formula; symmetry; system; functional; remark; volume [Å³/atom]; experimental value
Ca2Mg2SiGe; Pmn2_1; -; GGA-PBEsol; -; 22.5; -
Sc4As2Se3; C2/m; -; HSE06; -; 23.2; -
NiAg4Al5; P3m1; (0001)-plane biaxial strain: -1%; EAM (force field); doubtful: it relaxed to a cell whose proportions differ from the given one's by over 8%; 16.2; -
Cu2InBSe4; Fmm2; -; r²SCAN; -; 20.4; -
C6HF5O; Cc; -; rVV10; -; 11.0; volume = 12.02 Å³/atom (292 K, diffraction)
Fe2Ni; Immm; -; MEAM (force field); doubtful: it relaxed to a cell whose proportions differ from the given one's by over 8%; 11.6; -
PtPd2NiGe4; Pm; -; SOGGA11; -; 16.0; -
MnNi3Al2; P-3m1; -; SevenNet-l3i5 (machine-learned potential); -; 12.1; -